Simulation summary

Crystal; Space group; System; Theory; Remark; Result; measured
K6CuSi2O8; P-1; F substituting for O (site 4 of 4), 1 in 16; vdW-DF2; doubtful: it includes the strain energy of another functional's geometry; substitution energy -0.8 eV; -
C1 N2 Nb2 V1; P3m1, no. 156; neutral nitrogen interstitial (N_i), 48-site supercell, all Δμ = 0 relative to the elemental phases; HSE06; doubtful: it includes the strain energy of another functional's geometry; defect formation energy 3.2 eV; -
Cd1 O6 Sc2 Sn1; R3, no. 146; zirconium substituting for scandium (ZrSc) (site 2 of 2), sublattice concentration 1/8; mBEEF; doubtful: it includes the strain energy of another functional's geometry; substitution energy 1.3 eV; -
chalcopyrite cadmium silicon arsenide; -; -; TASK; -; "calculated max. energy gap near E_F 1.770 eV; calculated E_LUMO − E_HOMO 1.770 eV"; band gap 1.55 eV